First-principles data

TiSi3O8 (space group R-3m), R3m chemical order, 12% hetero-pairs by rigid-ion Morse (force field) → V/N 18 A^3/atom
La2YLuO6 (space group P3m1) by DFT-PBEsol → softest optical mode frequency at q = 0 (negative if unstable) 66.80 cm⁻¹
stishovite (SiO2) by PW91 → calculated direct gap Eg,dir 5.190 eV [experiment: optical gap 8.75 eV (single crystal, 290 K, optical absorption threshold)]
WSeTe (space group P63mc), +2% uniaxial strain along [11-20] by GW (G0W0@PBE) → calculated band gap 1.0 eV
SnGeO4 (space group P-42_1m) by DFT-PBEsol → cell length a 4.597 Å, lattice parameter c 6.110 Å, mass density 6.568 g/cm³, mean nearest-neighbour (NN) spacing 1.930 Å
NiAsSe (space group Immm) by DFT-PBEsol → formation energy -0.1 eV atom⁻¹
MgZnO2 (space group P3m1), P3m1 chemical order, 33% hetero-pairs by PBEsol+D3 → formation energy -2.2 eV atom⁻¹
CdZn2O3 (space group P6_3mc) by MACE-MPA-0 (machine-learned potential) → isotropic shear modulus μ (Hill approximation) 29.64 GPa, VRH-averaged elastic modulus E 81.64 GPa, C11 148.7 GPa, C12 86.99 GPa, C13 85.59 GPa, C33 187.9 GPa